Calculations on ScNi3Cu2 (space group No. 65) with DFT-r2SCAN yield a net spin moment of 0.00 Bohr magnetons per atom.
Calculations on Li3Ag15IBr17 (space group No. 157) with DFT-r2SCAN yield an electronic dielectric permittivity εel (r2SCAN meta-GGA) of 3.83.
With DFT-HSE06, we obtain for KNa2BiO4 (space group No. 13) a computed minimum direct energy gap of 2.90 eV and a computed fundamental gap including spin–orbit effects of 2.85 eV.
Calculations on Tl2Sc6Sb3Te6 (space group No. 162) with DFT-r2SCAN yield a ΔEf of -1.12 eV atom⁻¹.
With DFT-r2SCAN, we obtain for a (010)-oriented surface of Sr2BiTaO6 (space group No. 14) a surface formation energy of 0.75 J m⁻².
With the study of a defect in HSE06 (with r2SCAN's lattice and size correction), we obtain for interstitial H in cubic BAs (space group F-43m) a HSE06 donor ionization energy of 1.07 eV, an EA − E_VBM of the defect (HSE06) of 1.11 eV and a deepest defect transition level measured from the nearer of the VBM and CBM (HSE06) of 0.76 eV.
Calculations on Sm6Ge2OsS14 (space group No. 143) with DFT-r2SCAN yield a D_calc of 5.59 g/cm3.
Calculations on Ta17Se3S4 (space group No. 129) with r2SCAN+rVV10 yield a B0 of 98 GPa.
With DFT-r2SCAN, we obtain for TiRu2Ga2 (space group No. 139) a B0 of 205 GPa.
Calculations on a (101)-oriented surface of W2Mo2C3 (space group No. 31) with DFT-r2SCAN yield a surface formation energy of 3.02 J m⁻².
Calculations on Ni2Sn5 (space group No. 139) with DFT-r2SCAN yield a ΔEf of -0.09 eV atom⁻¹.
With DFT-r2SCAN, we obtain for a (010)-oriented surface of K2(NO2)(NO3) (space group No. 26) a surface formation energy of 0.23 J m⁻².
Calculations on ZrGe2 (space group No. 70) with r2SCAN, from the Fermi surface yield a direction-averaged plasma frequency of 5.46 eV.
With DFT-r2SCAN, we obtain for MnCoRhSb (space group No. 216) a shear modulus μ of 71 GPa and a modulus of elasticity of 187 GPa.
With the study of a defect in HSE06 (with r2SCAN+rVV10's lattice and size correction), we obtain for a Tc-on-Mo substitution in Ca3MoO6 (space group No. 14) an EC − ED of the dopant (HSE06) of 1.95 eV, an EA − E_VBM of the defect (HSE06) of 2.47 eV and a deepest defect transition level measured from the nearer of the VBM and CBM (HSE06) of 1.95 eV.
With DFT-r2SCAN, we obtain for Ni2ZnAl (space group No. 225) a ΔEf of -0.46 eV atom⁻¹.
Calculations on Hf2Zr2Hg2C3 (space group No. 164) with DFT-r2SCAN yield a D_calc of 11.30 g/cm3, an energy relative to competing phases of -6 meV atom⁻¹, an atomisation energy per atom of 6.16 eV atom⁻¹ and a density of states at the Fermi level of 0.20 per eV per atom.
With DFT-HSE06, we obtain for CaGa2O4 (space group No. 33) a volume of 13.2 Å^3/atom. Experiment gives CaGa2O4 (Pna21) a volume of 12.69 Å³/atom (diffraction).
With r2SCAN+U, we obtain for RbBaBiF6 (space group P-6) a B0 of 67 GPa.
Calculations on a (100)-oriented surface of GdTaO4 (space group No. 14) with HSE06, as a correction to r2SCAN (remark: about 1.4 eV more on a face of like energy) yield an EA (HSE06) of 1.32 eV and an ionization potential from the HSE06 hybrid functional of 6.60 eV.
With DFT-HSE06, we obtain for BaLa2ZnSe5 (space group No. 62) a computed minimum direct energy gap of 2.37 eV.
Calculations on Na5Au3Hf4O12 (space group No. 12) with DFT-r2SCAN yield a B0 of 95 GPa.
With r2SCAN0, we obtain for calcite-type GaBO3 a net spin moment of 0.00 Bohr magnetons per atom.
Calculations on AgHg (space group No. 51) with DFT-PBEsol yield a shear modulus μ of 19 GPa and a modulus of elasticity of 53 GPa.
With DFT-HSE06, we obtain for MgB12H12 (space group No. 148) a computed energy gap of 6.23 eV.
With DFT-r2SCAN, we obtain for the (100) surface of Mg3Sc2GeS4 (space group Cm) a surface formation energy of 0.64 J m⁻².
Calculations on Mg2PN3 (space group Cc) with DFT-r2SCAN yield a shear modulus μ of 85 GPa and a modulus of elasticity of 216 GPa.
With DFT-r2SCAN, we obtain for SrLaBiZnO6 (space group P21) a shear modulus μ of 51 GPa and a modulus of elasticity of 136 GPa.
With DFT-PBEsol, we obtain for BaMgSn (space group No. 129) a B0 of 34 GPa.
Calculations on CdZnI4 (space group P-3m1) with r2SCAN+rVV10 yield a ΔEf of -0.60 eV atom⁻¹.
Calculations on a (210)-oriented surface of Zr3As (space group No. 86) with DFT-r2SCAN yield a work function Φ of 3.22 eV.
With DFT-r2SCAN, we obtain for ZnSn3O7 (space group No. 173) a shear modulus μ of 79 GPa and a modulus of elasticity of 206 GPa.